Calculated properties

Within TM, trigonal In4Pb [P-3m1, trigonal] is found to have an average DOS within approximately ±0.2 eV of the Fermi level of 0.450 states/eV per atom.
hexagonal InB2N3 [P6_3/m, hexagonal] (at 3 GPa) was studied in optB88-vdW, where its volume per atom equals 11 Å3/atom.
tetragonal Zn2SiSe4 [I-42d, tetragonal] was studied in sX-LDA, where its computed band gap equals 2.0 eV.
NbSn2Se3S3 [R3] was studied in r2SCAN+D3(BJ), where its theoretical density equals 5.030 g/cm^3, its mean nearest-neighbor separation equals 2.531 angstrom, its cell length a equals 6.503 angstrom, its lattice parameter c equals 17.94 angstrom and its average distance from the Nb site to its 6 nearest neighbors equals 2.552 angstrom.
Within PET-OMat-S (machine-learned potential), monoclinic Y3Ru2Zn4 [C2/m, monoclinic] (ε_biax = +1% in the (001) plane) is found to have a strain energy E_s of 1.413 meV atom⁻¹ and a mean in-plane stress (negative in compression) of 1.158 GPa.
monoclinic Pt7In3 [C2/m, monoclinic] (at 10 GPa) was studied in PBEsol, where its volume per atom equals 16 Å3/atom.
rhombohedral SbBSe [R-3m, rhombohedral] ((0001)-plane biaxial strain: +4.5%, cell clamped out of plane) was studied in r2SCAN+rVV10, where its average DOS within approximately ±0.2 eV of the Fermi level equals 0.141 states/eV per atom, its strain energy E_s equals 39.91 meV atom⁻¹ and its mean in-plane stress (negative in compression) equals 6.703 GPa.
tetragonal Bi3S3O2 [I4/mmm, tetragonal] (at 3 GPa) was studied in HSE06+D3, where its volume per atom equals 20 Å3/atom. As measured, Bi3S3O2 (I4/mmm) at ambient pressure has a volume of 20.31 Å³/atom (diffraction).
Within PBEsol, monoclinic HgSnGePAs [Pm, monoclinic] is found to have a bulk modulus B_0 of 48 GPa.
MoPt4 [I4/m] (+2.4% biaxial strain in the (001) plane, other dimensions held) was studied in PBEsol, where its computed band gap equals 0.0 eV.
cubic Rh7Cd [Fm-3m, cubic] was studied in WC, where its volume per atom equals 14 Å3/atom.
Within HSE06, monoclinic NiCu6Al7 [P2/m, monoclinic] is found to have a ΔE_f of -0.3 eV/atom.
Within PBEsol, ScYAl2O6 [P-3m1] is found to have a static k value of 17.
Within r2SCAN, orthorhombic Pb3SnS4 [Pmn2_1, orthorhombic] is found to have a ΔE_f of -0.6 eV/atom.
Within LDA, InAl4PSb4 [R3m] is found to have a computed band gap of 0.0 eV.
orthorhombic MoRu4Co3 [Cmm2, orthorhombic] was studied in PET-OMat-S (machine-learned potential), where its ΔE_f equals 0.1 eV/atom.
tetragonal Rh4Zn3As [I4/mmm, tetragonal] was studied in r2SCAN+SOC, where its volume per atom equals 13 Å3/atom.
Within TM, NbW2Al [P4/mmm] (P4/mmm order with 67% unlike pairs) (remark: doubtful: it includes the strain energy of another functional's geometry) is found to have a total-energy difference E − E(ordered I4/mmm) of -66.74 meV atom⁻¹.
Within PBEsol, rhombohedral IGZO [R3m, rhombohedral] (+3% shear deformation between [11-20] and [1-100]) is found to have an electron band mass of 0.19 m_e. In experiments on unstrained InGaZnO4 (amorphous), the electron mass is 0.34 m_e.
ReCl6 [P-31m] (+2% biaxial strain in the (0001) plane) was studied in LDA, where its average DOS within approximately ±0.2 eV of the Fermi level equals 0.828 states/eV per atom, its largest single-site spin moment (m_max) equals 0.000 μ_B and its degree of spin polarisation around E_F equals 11.25 %.
cubic TaCoSi [F-43m, cubic] was studied in r2SCAN+rVV10, where its onset energy of strong light absorption (abs. coeff. 10/μm) equals 2.082 eV, its reflectivity at 589 nm equals 49.38 %, its index of refraction at 589 nm equals 5.681, its imaginary part of the refractive index at 589 nm equals 0.503, its index of refraction at 193 nm equals 1.930 and its imaginary part of the refractive index at 193 nm equals 2.683.
monoclinic dibarium trisilicate [P2_1, monoclinic] (ε_biax = +1.5% in the (001) plane) was studied in r2SCAN, where its static k value equals 9. When unstrained Ba2Si3O8 (P21/c) is measured, the static permittivity is 8.2 (polycrystal, 98.6% dense, Hakki-Coleman resonator).
V2GaC MAX phase was studied in PBEsol, where its average DOS within approximately ±0.2 eV of the Fermi level equals 0.564 states/eV per atom.
tetragonal Ca2AuCu4As3 [P-4m2, tetragonal] was studied in PET-OMAD-S (machine-learned potential), where its bulk modulus B_0 equals 86 GPa.
Ca2LaYIn4Si4 [C2/m] was studied in MACE-MPA-0 (machine-learned potential), where its bulk modulus B_0 equals 49 GPa.
monoclinic ZrTa2Mo2C5 [C2/m, monoclinic] ((100)-plane biaxial strain: +3%, cell clamped out of plane) was studied in r2SCAN, where its mean nearest-neighbor separation equals 2.167 angstrom, its minimum first-shell coordination distance d_min of Zr equals 2.311 angstrom and its longest Zr–neighbour distance in the first coordination sphere equals 2.358 angstrom.
monoclinic ordered Hf0.5Zr0.5O2 [Pm, monoclinic] was studied in PBEsol (remark: doubtful), where its directional harmonic mean hole mass ⟨1/m_h*⟩⁻¹ equals 3.077 m_e.
TiMnSe4 [C2/m] was studied in PBEsol (remark: doubtful: it includes the strain energy of another functional's geometry), where its ΔE_f equals -0.8 eV/atom.
tetragonal CSi4 [I-4m2, tetragonal] was studied in PBEsol, where its average DOS within approximately ±0.2 eV of the Fermi level equals 0.107 states/eV per atom.
Within HSE06, CdSc2SiO6 [R3] (on the lattice of CdIn2SiO6) is found to have a computed minimum direct band gap of 5.185 eV.
Cu2SO4 [P2/c] was studied in r2SCAN, where its directional harmonic mean hole mass ⟨1/m_h*⟩⁻¹ equals 1.778 m_e.
MgMn2Zn3S2Se4 [Cm] was studied in PBEsol (remark: doubtful), where its electron band mass equals 4.78 m_e.